orthorhombic CdHg$_{4}$SSe$_{4}$ (Imm2) by PET-OMAD-S (machine-learned potential) → VRH shear modulus G 13.98 GPa, E$_{VRH}$ 38.45 GPa, Poisson's ratio ν$_{H}$ in the Hill approximation 0.375, polycrystalline longitudinal sound velocity 3.051 km s⁻¹, v$_{t}$ (polycrystal) 1.365 km s⁻¹, Debye temperature from elastic constants 151.1 K
trigonal Al$_{4}$CuAg$_{2}$Ir (P3m1) by DFT (PBEsol) (remark: without LO-TO splitting) → highest-frequency Γ mode without LO–TO splitting 378 cm^-1
orthorhombic Hg$_{4}$CdTe$_{5}$ (Imm2) by Stillinger-Weber (force field) → frequency of the lowest Γ-point optical mode (negative values denote imaginary frequencies) 33.13 cm^-1
orthorhombic Ru$_{2}$MoTi$_{3}$ (Cmmm) by PET-OMAD-S (machine-learned potential) → frequency of the lowest Γ-point optical mode (negative values denote imaginary frequencies) 134.5 cm^-1
rhombohedral lanthanum cobaltite by DFT (r2SCAN) → volume 11.0 Å^3/atom; vs expt.: LaCoO3 (Pm-3m): volume 11.15 Å³/atom (diffraction)
rhombohedral Al$_{3}$In$_{2}$P$_{2}$As$_{3}$ (R3m) by DFT (r2SCAN) → volume 24.0 Å^3/atom
rhombohedral SrNa$_{4}$As$_{2}$ (R-3m) by DFT (LDA) → volume 23.9 Å^3/atom
tetragonal Zn$_{3}$Cd$_{2}$Te$_{5}$ (I-4m2), shear strain of +2.4% between the [100] and [001] directions by DFT (r2SCAN) (remark: without LO-TO splitting) → highest-frequency Γ mode without LO–TO splitting 189 cm^-1